formula & symmetry & case & functional & remark & result & measured \\
\hline
NaLiTaNbO6 & R3 & ε_biax = +2% in the (10-10) plane & DFT (PBE) & - & c-axis lattice parameter 14.21 Å; density ρ 5.520 g/cm³; ⟨d_NN⟩ 1.973 Å; shortest center-to-vertex distance in the Ta coordination polyhedron 1.895 Å; distance from tantalum to the furthest atom in its first coordination sphere 2.183 Å; relative change in the (10-10) interplanar spacing -1.064 % & - \\
Ge2N2O & Cmc21 & +1.6% biaxial strain in (001), no Poisson relaxation & DFT (PBEsol) & - & distance from germanium to the furthest atom in its first coordination sphere 1.845 Å & - \\
Ca2Pb & Fm-3m & - & PW91 & - & calculated E_g 0.68 eV & Ca2Pb (Pnma): band gap 0.46 eV (temperature dependence of resistivity) \\
MgCd2ZnS4 & Pm & +2.4% biaxial strain in the (001) plane, other dimensions held & DFT (PBEsol) & - & minimum optical phonon frequency ω_min at the Γ point (imaginary modes negative) 48.40 cm^-1; mean high-frequency relative permittivity 5.608; directionally averaged long-wavelength refractive index 2.368 & - \\
Co3Ni4Cu3 & P3m1 & - & DFT (r2SCAN) & - & lattice parameter along the a axis 2.475 Å; c-axis lattice parameter 20.42 Å; density ρ 9.230 g/cm³; ⟨d_NN⟩ 2.456 Å; shortest center-to-vertex distance in the Ni coordination polyhedron 2.449 Å; distance from nickel to the furthest atom in its first coordination sphere 2.531 Å & - \\
CsPbI2Br & Pmmm & starting symmetry: Pmmm & DFT-LDA & - & lattice parameter along the a axis 4.418 Å; b-axis length 5.720 Å; c-axis lattice parameter 8.201 Å; density ρ 5.399 g/cm³; ⟨d_NN⟩ 3.224 Å; shortest interatomic distance involving Pb 2.860 Å & - \\
MnCr2O4 & I41md & +3% biaxial strain in the (100) plane & DFT (PBE) & - & magnetic moment 0.00 μB per atom & unstrained MnCr2O4 (spinel, Fd-3m): saturation moment per atom 0.171 μB (4 K) \\
Ge2CO6 & C222 & - & DFT (PBE) & doubtful & average distance from the Ge site to its 4 nearest neighbors 1.767 Å & - \\
LiSbTe2 & Fd-3m & - & SCAN & - & hole eff. mass (directional harmonic avg.) 0.406 m_e & - \\
NiCo2PtAl2 & P-4m2 & - & DFT (PBEsol) & - & density ρ 7.787 g/cm³; ⟨d_NN⟩ 2.413 Å; lattice parameter along the a axis 4.181 Å; c-axis lattice parameter 10.38 Å; average distance from the Pt site to its 10 nearest neighbors 2.497 Å & - \\
gallium selenide & - & ultrathin sheet & revTPSS & - & CBM depth below vacuum 3.59 eV & - \\
SbB7P8 & P-6m2 & - & PET-MAD-S 1.6 (machine-learned potential) & doubtful: it includes the strain energy of another functional's geometry & heat of formation 0.28 eV/atom & - \\
Au3InSn4 & P-3m1 & - & DFT (PBEsol) & - & lattice parameter along the a axis 4.376 Å; c-axis lattice parameter 23.28 Å; density ρ 10.15 g/cm³; ⟨d_NN⟩ 2.835 Å; shortest center-to-vertex distance in the Sn coordination polyhedron 2.791 Å; distance from tin to the furthest atom in its first coordination sphere 3.511 Å & - \\
Fe2CoNi & Pmmm & ε_[010] = +0.5%, uniaxial & DFT-LDA & - & magnetic moment 1.15 μB per atom & - \\
hexagonal rubidium magnesium fluoride & P63/mmc & ε_biax = +2.4% in the (0001) plane & DFT (PBEsol) & - & V/N 14.4 A^3/atom & - \\
FePtNi6 & P4/mmm & ε_biax = -4.5% in the (001) plane & EAM (force field) & - & V/N 10.8 A^3/atom & - \\
1T-chromium diselenide & - & ε_biax = +1.5% in the (0001) plane & rev-vdW-DF2 & - & magnetic moment 0.74 μB per atom & - \\
ZrTiSe4 & - & sheet & DFT-LDA & - & total DOS at the Fermi energy 0.141 states/eV per atom & - \\
WMoS2Se2 & P-6m2 & -1% uniaxial strain along [1-100] & PBE+D3(BJ) & - & lattice parameter along the a axis 3.188 Å; c-axis lattice parameter 12.48 Å; density ρ 7.541 g/cm³; ⟨d_NN⟩ 2.459 Å; shortest center-to-vertex distance in the S coordination polyhedron 2.412 Å; distance from sulfur to the furthest atom in its first coordination sphere 2.420 Å & - \\
NaLaZr2O6 & I-42m & - & DFT (PBEsol) & - & density ρ 5.490 g/cm³; ⟨d_NN⟩ 2.170 Å; lattice parameter along the a axis 5.661 Å; c-axis lattice parameter 8.310 Å; average distance from the Zr site to its 6 nearest neighbors 2.078 Å & - \\
Bi2Te3-type indium(III) telluride & - & - & DFT-LDA & - & mean density of states in a window of roughly ±0.2 eV centred on E_F 0.281 states/eV per atom & - \\
chromium trioxide & Ama2 & ε_biax = +1.6% in the (010) plane & PET-MAD-S 1.6+D3(BJ) (machine-learned potential) & - & V/N 14.1 A^3/atom & unstrained CrO3 (Ama2): volume 14.71 Å³/atom (diffraction) \\
ScInAlN3 & Imm2 & ε_[100] = -1.5%, uniaxial & DFT (PBE) & - & V/N 11.0 A^3/atom & - \\
HfZr2SiO8 & P-4m2 & pressurized to 16 GPa & SevenNet-l3i5 (machine-learned potential) & - & V/N 10.1 A^3/atom & - \\